Computed values

Crystal, Symmetry, Theory, Volume [Å³/atom], observed
ZrTi2SnS8, Pm, PBE+D3(BJ), 20.3, -
NbN (niobium nitride), No. 109, PBE, 10.9, NbN (Fm-3m): volume = 10.47 Å³/atom (diffraction)
Br1 Cd1 Cl1, No. 25, SevenNet-l3i5+D3(BJ) (machine-learned potential), 30.9, -
Y3AlN4, R-3m, r²SCAN, 13.1, -
Pt5 Rh3, No. 139, PET-OMAD-S (machine-learned potential), 14.4, -
Cs2ZrCl6, Fm-3m, PET-OMat-S (machine-learned potential), 34.7, volume = 31.31 Å³/atom (diffraction)
wulfenite (PbMoO4), I41/a, PBE, 15.7, volume = 14.88 Å³/atom (diffraction)
ordered Ga0.8Al0.2P0.4Sb0.6, No. 1, PET-MAD-S 1.6+D3(BJ) (machine-learned potential), 24.8, -
ordered GeS0.5Se0.5, No. 26, rev-vdW-DF2, 22.2, -
ordered In0.5Ga0.5N, No. 166, PBE, 11.4, -
Ir2PtNiSi4, Pm, PBE, 14.2, -
Ge1 Pb1 Sn2, No. 156, PBE, 34.9, -
Si5Ge3, P1, Tersoff (force field), 19.3, -
orthorhombic TiNiSi, -, PET-OMat-S (machine-learned potential), 13.2, volume = 13.19 Å³/atom (diffraction)
CoRhAl4, R-3m, PBE, 15.9, -
LiNbO3-type lithium tantalate, -, SevenNet-0+D3(BJ) (machine-learned potential), 10.6, "volume = 10.57 Å³/atom (293 K, diffraction)"
Al2 As2 Ga1 In3 Sb4, No. 5, PBEsol, 23.4, -
AgTlSn2P4, C2, PET-OMat-S (machine-learned potential), 26.2, -
Ge7C, P3m1, PET-OMat-S (machine-learned potential), 20.9, -
Ni1 Pt1 Si2, No. 31, MACE-MPA-0 (machine-learned potential), 13.8, -
B2AsSb, R3m, LDA, 15.3, -
C3 Si1 Ta4, No. 221, PET-OMat-S (machine-learned potential), 12.7, -
Si4 Ti1 V1, No. 22, PBE, 13.4, -
Ba2TiZrO6, P4/mmm, PBE, 14.2, -